Calculated properties

With PBEsol, we obtain for Mg2CdZnS4 (Pm) (remark: doubtful: it includes the strain energy of another functional's geometry) an E$_{form}$ of -1.06 eV per atom.

Calculations on Ga$_2$InAl$_3$N$_6$ (P3m1, trigonal) with r2SCAN yield an E$_{form}$ of -0.98 eV per atom.

With PBE+D3(BJ), we obtain for W3HfS4Se4 (P-6m2) an E$_{form}$ of -0.85 eV per atom.

Calculations on TiSiC$_2$ (P-4m2, tetragonal) with PBEsol yield an E$_{form}$ of -0.04 eV per atom.

With PBE, we obtain for Pb5Ge7 (P3) an E$_{form}$ of 0.26 eV per atom.

With PBEsol, we obtain for Pt$_2$LaSi$_2$ (I4/mmm, tetragonal) an E$_{form}$ of -1.07 eV per atom.

Calculations on Sc$_2$Ge$_2$Te$_5$ (P-3m1, trigonal) (ordered, space group P-3m1, 43% unlike pairs) with PET-OMAD-S (machine-learned potential) (remark: doubtful: it includes the strain energy of another functional's geometry) yield an E$_{form}$ of -0.67 eV per atom.

Calculations on Au3Ag2 (P-3m1) with SevenNet-0 (machine-learned potential) yield an E$_{form}$ of 0.07 eV per atom.

With RPBE, we obtain for ordered Co$_2$Ge$_{0.25}$Si$_{0.75}$ (Pm, monoclinic) (remark: doubtful: it includes the strain energy of another functional's geometry) an E$_{form}$ of -0.30 eV per atom.

Calculations on β-Si3N4 (P63/m) (started as P63/m) with PET-OMat-S (machine-learned potential) yield an E$_{form}$ of -1.16 eV per atom. In experiments on it, the formation enthalpy is -828 kJ/mol (powder, 298.15 K, fluorine combustion calorimetry).

With r2SCAN, we obtain for W$_3$GePb$_5$ (Fmm2, orthorhombic) (remark: doubtful: it includes the strain energy of another functional's geometry) an E$_{form}$ of 0.91 eV per atom.

With MACE-MPA-0 (machine-learned potential), we obtain for ordered Ga$_{0.25}$In$_{0.25}$Al$_{0.5}$N (P2/m, monoclinic) an E$_{form}$ of -0.46 eV per atom.

With PBE+D3(BJ), we obtain for BiSbS$_4$ (P-6m2, hexagonal) an E$_{form}$ of -0.02 eV per atom.

Calculations on gallium phosphate (I-4, tetragonal) with PBEsol (remark: doubtful: it includes the strain energy of another functional's geometry) yield an E$_{form}$ of -2.06 eV per atom. As measured, GaPO4 (trigonal, P3121) has a formation enthalpy of -1413 kJ/mol.

Calculations on ordered In$_{0.25}$Ga$_{0.75}$Sb (I-42m, tetragonal) (ordered variant in I-42m) with r2SCAN yield an E$_{form}$ of -0.22 eV per atom.

With LDA, we obtain for AgH$_2$AlCO$_5$ (Imma, orthorhombic) an E$_{form}$ of -1.81 eV per atom.

With r2SCAN, we obtain for HfMoS$_4$ (Cmmm, orthorhombic) an E$_{form}$ of -1.03 eV per atom.

With PBEsol+SOC, we obtain for Rh$_3$Nb (Pm-3m, cubic) (remark: doubtful: it includes the strain energy of another functional's geometry) an E$_{form}$ of -0.51 eV per atom.

With PET-OMat-S (machine-learned potential), we obtain for HfZr$_5$N$_6$ (Pmmm, orthorhombic) an E$_{form}$ of -1.82 eV per atom.

With MACE-MPA-0 (machine-learned potential), we obtain for Mo$_7$Nb (C2/m, monoclinic) an E$_{form}$ of -0.05 eV per atom.

With LAK, we obtain for CsPt2S3 (R-3m) an E$_{form}$ of -0.92 eV per atom.

With PBE+D3(BJ), we obtain for ReMo$_2$NbS$_8$ (Imm2, orthorhombic) an E$_{form}$ of -1.01 eV per atom.

With LDA, we obtain for 1T-iridium ditelluride an E$_{form}$ of -0.19 eV per atom.

Calculations on Zn2InAl3O8 (R-3m) with r2SCAN yield an E$_{form}$ of -2.61 eV per atom.